First-principles data

Task: estimate the SevenNet-0 (machine-learned potential) result for Ga4Al2PSb5 (P3m1) (remark: without LO-TO splitting).
Answer: highest optical phonon frequency at Γ 319 1/cm

Task: estimate the MACE-MPA-0 (machine-learned potential) result for TiTa2Nb3C3 (R3).
Answer: heat of formation -0.60 eV/atom

Task: estimate the r²SCAN+D3(BJ) result for N2S3O (Cc) (at 4 GPa).
Answer: a-axis length 7.112 angstrom, lattice parameter b 8.504 angstrom, c lattice constant 6.814 angstrom, ρ 2.541 g/cc, average nearest-neighbor distance 1.547 angstrom and shortest N–neighbor distance in the first coordination shell 1.556 angstrom
Experimentally, N2S3O (Cc) has a = 7.617, b = 9.23, c = 7.05 Å (93 K, X-ray diffraction, on the paper's own axes).

Task: estimate the PET-OMat-S (machine-learned potential) result for Al5NPAs3 (Cm).
Answer: VRH shear modulus G 47.49 GPa, Hill Young's modulus E_H 119.0 GPa, highest phonon frequency at q = 0 for the cell used in the calculation 628.8 1/cm, Poisson's ratio (Hill) 0.253, Vickers hardness predicted by an empirical model 7.171 GPa and aggregate compressional wave velocity V_P 6.489 km/s

Task: estimate the PBEsol+D3 result for Au3SbSe4 (I-42m).
Answer: DOS within ~0.2 eV of E_F 0.419 states/eV per atom

Task: estimate the PET-MAD-S 1.6+D3(BJ) (machine-learned potential) result for Al2GeO5 (Cmcm).
Answer: VRH shear modulus G 111.3 GPa, Hill Young's modulus E_H 284.1 GPa, Poisson's ratio (Hill) 0.276, aggregate compressional wave velocity V_P 9.067 km/s, v_t (polycrystal) 5.041 km/s and elastic Debye temperature θ_D 781.4 K

Q: What does r²SCAN+D3(BJ) give for TaReS3Se (P3m1) (remark: without LO-TO splitting)?
A: The highest optical phonon frequency at Γ is 406 1/cm.

Task: estimate the PBEsol result for ScCo2In (Fm-3m).
Answer: lowest Γ-point phonon frequency excluding acoustic modes (imaginary reported as negative) 193.8 1/cm